Computed values

## tetragonal TaAgGe2 (P4/nmm)
HSE06 results
E_f: -0.06 eV atom⁻¹

## orthorhombic SiTe2 (Ibam)
LDA results
mean atomic volume: 31.5 Å³ per atom

## layered hexagonal MgMoN2
HSE12 results
computed minimum direct band gap: 2.705 eV

## monoclinic Zr3Nb3C4 (C2)
optPBE-vdW results
mean atomic volume: 14.3 Å³ per atom

## tetragonal AuIn2SbTe2 (I-4m2), lattice parameters set to AgIn2SbTe2 values
PET-OMAD-S (machine-learned potential) results
remark: without LO-TO splitting
ω_max(Γ): 174 cm⁻¹

## tetragonal Zr2PdCu2 (I4/mmm)
AM05 results
average DOS within approximately ±0.2 eV of the Fermi level: 0.841 states/eV per atom

## triclinic CaMg3Ta2N6 (P1)
LDA results
CBM effective mass: 1.22 m0

## monoclinic ordered Sc0.5In0.5N (C2/m)
r2SCAN results
lowest zone-centre optic mode frequency (negative when imaginary): 126.9 cm⁻¹
average κL at 300 K: 11.02 W m⁻¹ K⁻¹
average κL at 300 K (isotopically pure): 11.03 W m⁻¹ K⁻¹

## orthorhombic Cs2AgNbSe4 (Fddd)
PBEsol results
mean atomic volume: 34.0 Å³ per atom
experimental value: volume = 34.89 Å³/atom (diffraction)

## orthorhombic Au4InSn3 (Pmm2)
LDA results
E_f: -0.15 eV atom⁻¹

## tetragonal Ta2Ru (I4/mmm)
PET-MAD-S 1.6 (machine-learned potential) results
remark: without LO-TO splitting
ω_max(Γ): 212 cm⁻¹

## monoclinic Ca2InSbO6 (C2/m), (100) biaxial strain, ε = +0.8%
HSE06 results
computed minimum direct band gap: 3.924 eV
experimental value: unstrained Ca2InSbO6 (P21/c): band gap = 4.5 eV (powder, diffuse reflectance)